{"compound": "TaSn2Se6", "space_group": "C2/m", "system": "sheet, 1-layer-thick film", "method": "HSE06+D3(BJ)", "remark": "doubtful: it includes the strain energy of another functional's geometry", "heat of formation [eV per atom]": -0.39}
{"compound": "Sc5AuCu4", "space_group": "P4/mmm", "system": "(101)-oriented surface, 12.7 Å thick layer", "method": "r2SCAN meta-GGA", "E_surf [J/m²]": 1.63}
{"compound": "ordered W0.5Mo0.5C", "space_group": "Imm2", "system": "(100)-oriented surface, 5.8 Å thick layer", "method": "r2SCAN meta-GGA", "mean distance to the closest neighbouring atom [Å]": 2.087, "film thickness t from the outermost nuclear positions [Å]": 4.172, "minimum interatomic distance [Å]": 2.026}
{"compound": "La2MnRh3Sb4", "space_group": "P-4m2", "system": "V_Sb^{0} defect (site 3 of 3), 30-atom cell, chemical potentials of the pure elements", "method": "rev-vdW-DF2", "remark": "doubtful: it includes the strain energy of another functional's geometry", "E_f [eV]": 2.39}
{"compound": "Ca3Bi3As2PSeS2", "space_group": "P1", "method": "MACE-MPA-0 (machine-learned potential)", "polycrystalline shear wave velocity [km/s]": 2.267, "θD from elastic constants [K]": 251.5}
{"compound": "Mg5Ga2", "space_group": "C2/c", "system": "(001)-oriented surface, 6.8 Å thick layer", "method": "DFT (PBEsol)", "mean distance to the closest neighbouring atom [Å]": 2.774, "film thickness t from the outermost nuclear positions [Å]": 5.196, "minimum interatomic distance [Å]": 2.733}
{"compound": "Si2Te", "system": "V_Si^{0} defect (next to 2 Si and 2 Te) in a sheet, supercell size: 24 atoms", "method": "r2SCAN meta-GGA", "calculated HOMO-LUMO energy gap ΔEHL [eV]": 0.000}
{"compound": "Ba2Cu2CoO2S2", "space_group": "I4/mmm", "method": "vdW-DF2", "N(E) within ~0.4 eV of EF [states/eV per atom]": 0.468, "highest spin magnetic moment among all atomic sites [Bohr magnetons]": 1.905, "experiment": "ordered moment 4.45 μB (for Co, powder neutron diffraction)"}